Simulation summary

[HSEsol] Ca2MoO5 in C2, (100) surface, 12.9 Å film (remark: doubtful: it includes the strain energy of another functional's geometry): surface energy = 1.07 J/m²
[HISS] LaRhNiP2 in P4/nmm, #129, (100) face, 10.2 Å film: work function = 3.88 eV
[HSE06] ordered Hg0.75Zn0.25Se0.25Te0.75 in R3m, #160: calculated gap between filled and empty levels = 0.000 eV
[HSE06] ScCoGe in P-62m, #189 (remark: doubtful: it includes the strain energy of another functional's geometry): energy of formation = -0.54 eV per atom
[r2SCAN] Sr4PdZn3 in Pmm2, Al substituting for Zn (site 3 of 3), 1 in 12: density of states within about 0.4 eV of the Fermi level = 0.662 states/eV per atom
[PBEsol] NaRuBi2O6 in P2_1/c, #14 (remark: not the ground state): longitudinal speed of sound in a polycrystal = 3.988 km/s, transverse speed of sound in a polycrystal = 2.302 km/s, elastic Debye temperature = 321.9 K
[PBEsol] Zr2VCN2 in Imm2, #44, (010) face, 9.0 Å film: mean distance to the nearest neighbour = 2.116 Å, distance between the film's outermost nuclei = 6.816 Å, shortest distance between two atoms = 1.954 Å
[PBEsol] Ba2AuIn4Ge3 in P-4m2, neutral Ba vacancy, 30-atom cell (remark: doubtful: it relaxed to a cell whose proportions differ from the given one's by over 8%): density of states within about 0.4 eV of the Fermi level = 0.402 states/eV per atom
[HISS] MgCoGa2 in P2_1/c, #14, (010) face, 10.7 Å film: density of states within about 0.2 eV of the Fermi level = 0.295 states/eV per atom
[HSEsol] BaLaS2F in P4/nmm, #129, (100) face, 4.2 Å film: calculated smallest direct gap = 3.220 eV
[r2SCAN] CaC6 in P6_3/mmc, #194, neutral vacancy on the calcium sublattice (V_Ca), 42-atom cell: mean outward shift of the defect site's first shell of neighbours = -0.026 Å, largest shift of a host atom = 0.054 Å
[SevenNet-0 (machine-learned potential)] La3SeO3 in R-3, #148, neutral vacancy on the selenium sublattice (V_Se), 28-atom cell, from the pure elements: defect formation energy = 4.81 eV
[MN12-L] MgScAu4Al2 in R-3m, #166, neutral vacancy on the gold sublattice (V_Au) (next to 4 Al, 6 Au, 1 Mg and 3 Sc), 32-atom cell: density of states within about 0.4 eV of the Fermi level = 0.368 states/eV per atom
[PBEsol] Ca12SnSi3O4 in Pm: volume = 20.7 Å³ per atom
[PET-MAD-S 1.6 (machine-learned potential)] Ag8Ga in I4/mmm, #139, neutral hydrogen interstitial (H_i), 27-atom cell, Ga-rich: defect formation energy = 0.61 eV
[r²SCAN+rVV10] PtGaSi in P4/nmm, #129, (101) face, 10.1 Å film (remark: doubtful): density of states within about 0.2 eV of the Fermi level = 0.452 states/eV per atom
[HSE06] ScAsO3 in R3m, #160, neutral vacancy on the scandium sublattice (V_Sc), 35-atom cell, from the pure elements (remark: doubtful: it includes the strain energy of another functional's geometry): defect formation energy = 11.44 eV
[LDA] Co8Sn in I4/mmm (remark: doubtful: it includes the strain energy of another functional's geometry): energy of formation = 0.11 eV per atom
[MACE-MPA-0 (machine-learned potential)] SrCaSn2Te4 in P2/m, neutral Te vacancy (next to 2 Ca, 3 Sn and 1 Sr), 32-atom cell, from the pure elements: defect formation energy = 2.55 eV
[AM05] Y4N2Te3 in C2/m, (010) surface, 4.0 Å film (remark: doubtful: it includes the strain energy of another functional's geometry): surface energy = 0.62 J/m²
[PBEsol] In5Ga2Sn4 in C2/m, #12: density of states within about 0.4 eV of the Fermi level = 0.448 states/eV per atom
[PBEsol] gold in R-3m, #166, (0001) face, 14.3 Å film: calculated band gap = 0.00 eV [observed: bulk Au (Fm-3m): band gap = 0 eV (a metal, no gap)]
[PBEsol] Zn6SSe2Te3 in Pm, #6, neutral interstitial selenium (Se_i), 24-atom cell: largest shift of a host atom = 1.126 Å
[TASK] Al6PAs5 in C2, (100) surface, 6.0 Å film: electron affinity = 4.72 eV
[HSE06] ordered In0.25Al0.75As in Pmm2, #25, cadmium atom occupying an indium lattice site (Cd_In), 1 in 4: calculated widest gap near the Fermi level = 1.782 eV, calculated gap between filled and empty levels = 0.000 eV
[r²SCAN+rVV10] ε-indium monoselenide, sodium atom occupying a selenium lattice site (Na_Se) (site 2 of 2), 1 in 16: substitution energy = 1.67 eV
[SG4] Ba2Zr3O8 in C2/m, #12, (110) face, 5.7 Å film: electron affinity = 1.37 eV
[MACE-MPA-0 (machine-learned potential)] Ru3Rh4Co7 in P3m1, #156: shear modulus (Hill average) = 121.2 GPa, Young's modulus (Hill average) = 311.5 GPa, elastic constant C11 = 442.4 GPa, elastic constant C12 = 169.1 GPa, elastic constant C13 = 134.3 GPa, elastic constant C33 = 414.6 GPa
[PBEsol] ordered Mg0.25Zn0.25Hg0.5S0.25Te0.75 in Amm2, #38: bulk modulus = 44 GPa
[r2SCAN] Au6Cu3Ga2 in P-1, #2, neutral gold on the gallium site (Au_Ga), 33-atom cell: mean outward shift of the defect site's first shell of neighbours = 0.052 Å, largest shift of a host atom = 0.365 Å
[HSE06] Sr2Zn6Ga3 in P-62m, #189, (10-10) face, 20.0 Å film: density of states within about 0.2 eV of the Fermi level = 0.329 states/eV per atom
[PBEsol] ScHfCoCu in F-43m: volume = 15.5 Å³ per atom